DFT results

r²SCAN predicts that Mg2PbGeP4 [I-4, no. 82] (at the lattice parameters of Mg2PbGeAs4) (remark: without LO-TO splitting) has a highest zone-center phonon frequency of 322 cm⁻¹.

GGA-PBEsol predicts that MgZrIrTl [F-43m] (remark: without LO-TO splitting) has a highest zone-center phonon frequency of 281 cm⁻¹.

SOGGA gives MgPt2In intermetallic [P4/mmm, no. 123] (remark: without LO-TO splitting) a highest zone-center phonon frequency of 292 cm⁻¹.

r²SCAN predicts that Mg2Hg2SSe3 [P3m1] (remark: without LO-TO splitting) has a highest zone-center phonon frequency of 350 cm⁻¹.

MACE-MPA-0 (machine-learned potential) gives ScPtPdIn intermetallic [F-43m, no. 216] (remark: without LO-TO splitting) a highest zone-center phonon frequency of 186 cm⁻¹.

In experiments on TaS2 (2H, P63/mmc), the highest zone-centre phonon is 404 cm⁻¹ (single crystal, 300 K, Raman spectroscopy). r²SCAN+D3(BJ) predicts that 4Hb-TaS2 [P63/mmc] (remark: without LO-TO splitting) has a highest zone-center phonon frequency of 400 cm⁻¹.

r²SCAN predicts that Zr2N2O [I4/mmm, no. 139] (remark: without LO-TO splitting) has a highest zone-center phonon frequency of 753 cm⁻¹.

r²SCAN predicts that Zr2Nb5 intermetallic [R-3m, no. 166] (remark: without LO-TO splitting) has a highest zone-center phonon frequency of 184 cm⁻¹.

GGA-PBEsol gives Pb3GeSe4 [P4/mmm, no. 123] (remark: without LO-TO splitting) a highest zone-center phonon frequency of 160 cm⁻¹.

r²SCAN predicts that Cd4Zn2S3Se3 [P3m1, no. 156] (remark: without LO-TO splitting) has a highest zone-center phonon frequency of 321 cm⁻¹.

SevenNet-l3i5+D3(BJ) (machine-learned potential) gives SICl [P1, no. 1] (at the lattice parameters of SeICl) (remark: without LO-TO splitting) a highest zone-center phonon frequency of 432 cm⁻¹.

r²SCAN predicts that ZrPtSn [F-43m] (+3% uniaxial strain along [001], other dimensions held) (remark: without LO-TO splitting) has a highest zone-center phonon frequency of 184 cm⁻¹.